[PBEsol] LaScO3 in C2/m, -1% biaxial strain in the (100) plane: hole mass (harmonic mean over directions) = 1.586 m_e, energy relative to the unstrained cell = 2.140 meV/atom, mean in-plane stress, positive in tension = -2.095 GPa
[LDA] Sn3Ge6Si in R3m, #160: volume = 26 Å³ per atom
[LDA] Hf3SnO8 in Amm2, #38, biaxially strained by +1.2% in the (001) plane: longest distance from Sn to its first shell of neighbours = 2.070 Å, strain normal to the (001) plane = -0.559 %
[LDA] CdSiSbCl in P3m1, #156: formation energy = 0.0 eV per atom
[PET-MAD-S 1.6 (machine-learned potential)] PdAu3Sn2 in C2/m, -0.75% biaxial strain in the (001) plane: volume = 20 Å³ per atom
[SevenNet-0+D3(BJ) (machine-learned potential)] In3GaSe3S in P3m1: volume = 27 Å³ per atom
[PBE+D3(BJ)] AgInNF in P3m1, #156: density = 5.931 g/cm³, mean distance to the nearest neighbour = 2.187 Å, lattice constant a = 3.685 Å, mean distance from the In site to its first shell of neighbours = 2.132 Å
[LDA] TaNbO5 in Pmn21, -1.5% biaxial strain in the (001) plane (remark: doubtful): energy relative to the unstrained cell = 7.542 meV/atom
[rSCAN] NaLaTi2O6 in I-42m, #121: theoretical band gap = 2.4 eV
[PBEsol] 3C-SiC, biaxially strained by -2% in the (001) plane (remark: without LO-TO splitting): highest zone-center phonon = 815 cm⁻¹; vs measured: unstrained SiC (3C (zinc blende), F-43m): highest zone-centre phonon 797.5 cm⁻¹ (292 K, FTIR reflectance)
[HSE06] Sc2GaAlO6 in P-6m2, #187, [0001] axis strained uniaxially by -0.8%: theoretical smallest direct gap = 5.223 eV
[PBEsol] Mn3PtF8 in P-42m, #111, at the lattice parameters of Mn3NiF8: largest spin moment on one atom = 4.446 μB
[SevenNet-l3i5 (machine-learned potential)] Al4O4TeSe in Cmmm, #65 (remark: without LO-TO splitting): highest zone-center phonon = 671 cm⁻¹
[PBEsol] La3NbO7 in Cmcm, -2.4% biaxial strain in the (001) plane: energy relative to the unstrained cell = 14.21 meV/atom, mean in-plane stress, positive in tension = -6.576 GPa
[PBEsol] BaY2Zr in P-6m2, #187, [1-100] axis strained uniaxially by +1%: theoretical band gap = 0.0 eV
[PET-MAD-S 1.6 (machine-learned potential)] STiO4 in Cmmm: volume = 10 Å³ per atom